Calculated properties

At the DFT-LDA level, orthorhombic WCoPt (space group Imm2, #44) ([010] axis strained uniaxially by +2%) shows a density of states N(E) averaged over approximately E_F ± 0.2 eV of 0.798 states/eV per atom, an average Fermi velocity of 4.024 10⁵ m/s, an E(ε) − E(0) of 3.597 meV per atom and a uniaxial stress (tension positive) of 4.475 GPa.
At the r2SCAN meta-GGA level, orthorhombic TaCrMn (space group Imma, #74) shows a total magnetic moment per atom of 0.5 Bohr magnetons per atom.
At the PBEsol+DMFT level, Ni5AsTe2 (space group I4/mmm) shows a max. long-lived d moment (PM state) of 0.094 μB, a largest instantaneous d-shell magnetic moment of 0.993 μB and a m*/m_band of 1.390.
At the MACE-MPA-0 (machine-learned potential) level, orthorhombic Sc3SeS2 (space group Immm, #71) shows a lowest optical-branch frequency at the BZ center (negative for an imaginary mode) of 62.83 cm-1.
At the r2SCAN meta-GGA level, monoclinic Ca2Hf3O8 (space group C2/m, #12) ([100]–[010] shear strain: +1.5%) shows a ⟨d_NN⟩ of 2.103 Å, a shortest bond length from Hf to its first coordination sphere of 2.027 Å and a longest center-to-vertex distance in the Hf coordination polyhedron of 2.196 Å.
At the DD-RSH-CAM level, orthorhombic BaAl2Se4 (space group Cccm, #66) shows a calculated band-gap energy of 4.7 eV.
According to HSE06 hybrid DFT, rhombohedral Nb5Ta2 (space group R-3m, #166) (remark: doubtful: it includes the strain energy of another functional's geometry) has an E_f of 0.0 eV per atom.
At the HSE06 hybrid DFT level, orthorhombic SnSTe (space group I2_12_12_1, #24) ([100] axis strained uniaxially by -3%) shows an a-axis length of 5.920 Å, a unit cell dimension b of 6.642 Å, a lattice parameter c of 10.76 Å, a ρ_calc of 4.369 g/cc, a ⟨d_NN⟩ of 2.530 Å and a shortest bond length from Te to its first coordination sphere of 2.743 Å.
At the GGA-PBEsol level, rhombohedral CdAlSbSe (space group R3m, #160) shows a Debye temperature from elastic wave velocities of 231.7 K.
At the HSE06 hybrid DFT level, tetragonal AuZnAl4 (space group I4_1/amd, #141) shows a density of states N(E) averaged over approximately E_F ± 0.4 eV of 0.198 states/eV per atom.
At the r2SCAN meta-GGA level, orthorhombic Al2PTaO8 (space group Cmmm, #65) shows a ρ_calc of 5.971 g/cc, a ⟨d_NN⟩ of 1.798 Å, an a-axis length of 6.122 Å, a unit cell dimension b of 6.239 Å, a lattice parameter c of 5.735 Å and a ⟨d⟩ from the Ta site to its 6 NNs of 1.969 Å.
According to TM, rhombohedral Ti2V3Ni (space group R-3m, #166) has a density of states N(E) averaged over approximately E_F ± 0.2 eV of 0.942 states/eV per atom.
At the GGA-PBEsol level, tetragonal YCu5Sb (space group P4/mmm, #123) shows a ρ_calc of 7.501 g/cc, a ⟨d_NN⟩ of 2.693 Å, an a-axis length of 3.885 Å, a lattice parameter c of 7.752 Å and a mean first-shell distance at the Cu site of 2.832 Å.
According to SevenNet-l3i5 (machine-learned potential), RhCuTe4 (space group P2/m) (+1.6% uniaxial strain along [100]) (remark: without LO-TO splitting) has a highest-frequency Γ mode without LO–TO splitting of 187 cm-1.
At the optB88-vdW level, orthorhombic W2NbSi6 (space group Fmmm, #69) (remark: doubtful: it includes the strain energy of another functional's geometry) shows an E_f of -0.2 eV per atom.
According to r2SCAN meta-GGA, rhombohedral CoPdNi2 (space group R3m, #160) has a total magnetic moment per atom of 0.9 Bohr magnetons per atom.
According to PET-OMat-S (machine-learned potential), In4AlAs5 (space group I-4) has an elastic tensor component C44 of 36.92 GPa, a VRH Poisson's ratio of 0.268, an empirically predicted hardness H_V of 4.238 GPa, a polycrystalline P-wave velocity of 4.185 km s⁻¹, a S-wave velocity of the polycrystalline material of 2.356 km s⁻¹ and a Debye temperature from elastic wave velocities of 256.2 K.
According to PET-OMAD-S (machine-learned potential), Ta2WNb (space group F-43m) has an incompressibility of 192 GPa.
At the GGA-PBEsol level, rhombohedral Cs2SnHgBr6 (space group R-3, #148) ((0001) plane strained biaxially by +3.6%, remaining dimensions unchanged) shows a calculated lowest direct bandgap of 1.014 eV.
According to PET-OMAD-S (machine-learned potential), rhombohedral SrCaNH (space group R3m, #160) has a Hill-averaged shear modulus G_H of 55.43 GPa, a VRH-averaged elastic modulus E of 119.7 GPa, an elastic tensor component C11 of 114.3 GPa, an elastic tensor component C12 of 26.14 GPa, an elastic tensor component C13 of 2.80 GPa and an elastic tensor component C33 of 135.4 GPa.
According to r²SCAN+D3(BJ), In4TeSe2S (space group Cm) has a calculated band-gap energy of 0.9 eV.
According to GGA-PBEsol, cubic SiP2 has a density of states N(E) averaged over approximately E_F ± 0.4 eV of 0.129 states/eV per atom.
According to r²SCAN-L, D022 NbPd3 (space group I4/mmm) has a mean atomic volume of 16 Å³ per atom. In experiments on it, the volume is 14.90 Å³/atom (diffraction).
At the r2SCAN meta-GGA level, cubic ordered AgI0.25Cl0.75 (space group Pm-3m, #221) shows a m_e* of 0.26 mₑ.
According to WC, trigonal MgCdZn4O6 (space group P3m1, #156) (remark: doubtful: it includes the strain energy of another functional's geometry) has an E_f of -1.6 eV per atom.
According to r2SCAN meta-GGA, monoclinic ordered KAl0.5In0.5O2 (space group P2/m, #10) has a ρ_calc of 4.578 g/cc, a ⟨d_NN⟩ of 2.182 Å, an a-axis length of 5.438 Å, a unit cell dimension b of 3.131 Å, a lattice parameter c of 6.309 Å and a lattice parameter β (conventional cell) of 106.5 °.
According to vdW-DF3-opt2, monoclinic SnSi2Ge2O9 (space group C2, #5) has a mean atomic volume of 12 Å³ per atom.
According to rVV10, hexagonal ordered In0.25Al0.75Te (space group P6_3mc, #186) has a calculated band-gap energy of 0.6 eV.
At the SevenNet-0 (machine-learned potential) level, tetragonal ZrTa2Nb3 (space group P4/mmm, #123) shows an E_f of 0.1 eV per atom.
At the SCAN level, tetragonal NbRuCu2 (space group P4/mmm, #123) shows a density of states N(E) averaged over approximately E_F ± 0.2 eV of 0.671 states/eV per atom and an average Fermi velocity of 3.662 10⁵ m/s.
At the GGA-PBEsol level, MgHg2Zn5S8 (space group P3m1) shows a Debye temperature from elastic wave velocities of 273.2 K.
According to PET-OMAD-S (machine-learned potential), rhombohedral ordered Cd0.2Hg0.4Zn0.4S (space group R3m, #160) has an elastic tensor component C44 of 17.92 GPa, a VRH Poisson's ratio of 0.356, a polycrystalline P-wave velocity of 3.909 km s⁻¹, a S-wave velocity of the polycrystalline material of 1.847 km s⁻¹ and a Debye temperature from elastic wave velocities of 218.7 K.